Calculated properties

Compound	Symmetry	System	Method	Remark	Result	expt.
perovskite samarium scandium oxide	-	-	r²SCAN	-	high-frequency dielectric constant ε∞ (r2SCAN) 4.47	-
Cu2Be11Te12	P3m1	-	r²SCAN	-	V/N 22.3 Å³/atom	-
Bi₃MgZn₂O₈	P1̄	-	r²SCAN	-	ΔHf -1.51 eV per atom	-
TaVC₂	R3̄m	(101̄4)-oriented surface	r²SCAN	-	surface energy σ 1.52 J m-2	-
zinc-blende manganese monotelluride	-	-	r2SCAN with the gap of HSE06, with independent particles	-	optical constant k of the film at 193 nm 1.39; film refractive index at 193 nm 2.44	-
Bi3Co3O11	Pn-3	gap: HSE06, wavelength: 248, period: 100, width: 30, height: 150	Meep, on r2SCAN	-	polarization extinction ratio (PER) of the wire grid at 248 nm 27.4 dB; transmission of the wire grid at 248 nm 45 %	-
Rb₃MgTiBr₉	P6₃	-	r²SCAN	-	ΔHf -1.75 eV per atom	-
ZnCo₃Te₄	P4̄3m	-	r²SCAN	-	density ρ 5.79 g/cm³; E_hull (compound itself excluded from the hull) 109 meV per atom; cohesive energy Ec 3.22 eV per atom	-
RbBrCl2	P63/mmc	-	HSE06+D3	-	V/N 29.4 Å³/atom	-
HfSi₂O₆	Pbcn	-	r²SCAN	-	ΔHf -3.25 eV per atom	-
Ti₂Co₂Ir₂BeZn	R3̄m	-	r²SCAN	-	total magnetic moment per atom 0.00 μB/atom	-
Zn2GaSbO6	R3	-	HSE	-	computed lowest direct bandgap 3.48 eV; density ρ 6.66 g/cm³; E_hull (compound itself excluded from the hull) 51 meV per atom	-
Mg₄Ti₂O₃N₃	P3̄m1	-	r²SCAN	-	spectral bandwidth of optical hyperbolicity 0.69 eV; chroma C* 8; lightness L* 49; CIELAB a* 3; b* value 7; lowest principal plasma energy 0.02 eV	-
D0a TiCu₃	-	-	r²SCAN	-	ΔHf -0.10 eV per atom	-
hexavanadium tridecaoxide	C2/m	-	r2SCAN+U	-	maximum magnetic moment on an individual atom 0.80 Bohr magnetons; μ_0M_s 0.21 T; magnitude of the spin polarisation of the Fermi-level density of states 100 %; FM stabilisation energy against the most favourable competing order 5 meV per magnetic atom	-
BaBO₃	Pnma	-	r²SCAN	the magnetic order is undecided	total magnetic moment per atom 0.00 μB/atom	-
Li₈Cu₃ZnGe₄	P4̄3m	-	r2SCAN+rVV10	-	computed E_gap 0.00 eV	-
Hf2TiIr3Zn3	Cmcm	(001) surface	r²SCAN	-	surface energy σ 1.89 J m-2	-
monoclinic ferric orthophosphate	-	-	r2SCAN+U	-	incompressibility 59 GPa	FePO4 (P3121): bulk modulus 24.2 GPa (high-pressure neutron powder diffraction)
Ba₂Ti₃Nb₅O₁₂	P4mm	-	r²SCAN	-	current spin polarization P (majority minus minority) 0.00 %; lowest plasma frequency ωp along any direction 1.41 eV; highest Drude plasma frequency along any direction 2.47 eV; electron mean free path–resistivity product λρ_0 31.6 10⁻¹⁶ Ω m²; (ρλ)_min (best transport axis) 26.2 10⁻¹⁶ Ω m²; ρλ figure of merit along the least favorable axis 53.8 10⁻¹⁶ Ω m²	-
Sc₅GeSe₅	C2/m	-	r²SCAN	-	total magnetic moment per atom 0.00 μB/atom	-
InSnS₂	P4/mmm	(101)-oriented surface	r2SCAN+rVV10	perhaps lowered by a distortion	surface energy σ 0.25 J m-2	-
Ta₂NbN₃	P6̄2m	-	r²SCAN	-	density ρ 12.09 g/cm³; E_hull (compound itself excluded from the hull) -7 meV per atom; cohesive energy Ec 7.48 eV per atom; D(EF) 0.10 per eV per atom	-
vanadium trifluoride oxide	P4̄2₁m	-	r²SCAN	-	density ρ 3.12 g/cm³; E_hull (compound itself excluded from the hull) 10 meV per atom; cohesive energy Ec 4.89 eV per atom	VOF3 (phase not stated): density 2.459 g/cm³ (293 K, pycnometry)
GaAl₃O₆	R3	-	HSE	-	total magnetic moment per atom 0.00 μB/atom	-
SbICl₂	P2₁/m	-	HSE06+D3	-	highest Γ-point phonon frequency without LO–TO splitting (HSE06) 328 cm⁻¹; HSE06 intensity of the strongest IR band as a share of the total IR intensity 40 %; HSE06 integrated intensity of the strongest infrared band 261 km/mol per formula unit; ΣI_IR/V (all modes, HSE06) 5.20 km/mol per Å³; frequency ω of the mode with the highest IR intensity at the HSE06 level 276 cm⁻¹	-
MoNiB₂	Pnma	-	r²SCAN	-	shear modulus μ 161 GPa; Young's modulus 411 GPa	-
Fe₄RuSi₅	P4/mmm	(110)-oriented surface, treated as non-magnetic	r²SCAN	-	surface energy σ 1.69 J m-2	-
CaSnO3	R-3	carriers: electrons	PBEsol, with the gap widened to HSE06's	-	electronic dielectric constant with a scissor shift to the HSE06 band gap 3.5; total (electronic + ionic) dielectric constant with the gap shifted to that of HSE06 10.9	-
WMoO₆	P1̄	-	r²SCAN	-	incompressibility 39 GPa	-
TmScRh₂Te₂	I4̄2d	-	r2SCAN+rVV10	-	V/N 21.1 Å³/atom	-
TlBaO₃	Imma	-	r²SCAN	-	ΔHf -1.49 eV per atom	-